When Ag2Al2SeS3 (C2) is calculated with HISS, the calculated band gap is 3.51 eV.
When RbTaSCl4 (C2) (biaxially strained by -2% in the (010) plane) is calculated with PBEsol, the longest center-to-vertex distance in the Cl coordination polyhedron is 2.361 Å and the lattice strain perpendicular to the (010) planes is 1.683 %.
When MnAl2Pd9 (P-3m1) is calculated with MACE-MPA-0 (machine-learned potential), the volume is 15.1 Å³ per atom.
When CaCo2P2 (I4/mmm) is calculated with LDA, the net magnetic moment μ is 0.20 μB per atom.
We ran HSE06 on Mg3Zn2O5 (I4/mmm) (6 GPa) and found that its calculated direct band gap is 5.156 eV.
When MnV2 (I41/amd) is calculated with r2SCAN (remark: doubtful), the lattice constant a is 4.887 Å, the c lattice constant is 6.916 Å, the volumetric mass density is 6.308 g/cm³, the mean nearest-neighbour (NN) spacing is 2.584 Å and the Mn–neighbour distance averaged over the 16 closest atoms is 2.898 Å.
We ran PET-OMat-S (machine-learned potential) on AlIn3S4 (Pm-3m) and found that its Hill shear modulus is 20.21 GPa, its Young's modulus (Voigt–Reuss–Hill average) is 54.27 GPa, its elastic modulus C11 is 84.59 GPa, its elastic modulus C12 is 43.91 GPa, its elastic modulus C44 is 20.12 GPa and its polycrystalline Poisson's ratio ν (Hill average) is 0.343.
When Al7P2Sb5 (R3m) is calculated with PBEsol, the lowest optical-branch frequency at the BZ center (negative for an imaginary mode) is 31.73 cm^-1, the Tr(κL)/3 at 300 K is 18.95 W/(m·K), the basal-plane (⊥ c) lattice thermal conductivity at T = 300 K is 20.79 W/(m·K) and the average κL at 300 K (isotopically pure) is 19.19 W/(m·K).
When Zn2Y2Cu2As3P (Cm) (-1% biaxial strain in the (001) plane) is calculated with r²SCANh+SOC, the calculated band gap is 0.40 eV.
When LaInGa (P3m1) is calculated with BEEF-vdW, the ΔEf is -0.54 eV per atom.
When Sn2Ge3 (Imm2) is calculated with PBEsol, the density of electronic states g(E) within roughly 0.4 eV on either side of the Fermi level is 0.116 states/eV per atom, the Hill shear modulus is 30.40 GPa, the Young's modulus (Voigt–Reuss–Hill average) is 76.80 GPa, the largest normal-mode wavenumber at the simulation cell's Brillouin-zone center is 247.3 cm^-1, the polycrystalline Poisson's ratio ν (Hill average) is 0.263 and the hardness (Vickers, empirical estimate) is 4.591 GPa.
When LaMg2Cu2 (I4/mmm) is calculated with PBEsol, the density of electronic states g(E) within roughly 0.2 eV on either side of the Fermi level is 0.647 states/eV per atom.
We ran r2SCAN on Lu5InWO12 (P1) and found that its ΔEf is -3.32 eV per atom.
When In2AlN3 (P-3m1) (biaxially strained by -1.6% in the (0001) plane) is calculated with SG4, the calculated band gap is 1.24 eV.
We ran HSE06 on CdZn3O4 (R3m) (3 GPa) and found that its calculated direct band gap is 1.694 eV. As measured, CdZn3O4 (alloy, P63mc) has a band gap of 2.46 eV (film, near-band-edge luminescence).
When Mg3S2Se (Immm) is calculated with r²SCAN-L, the calculated direct band gap is 2.761 eV.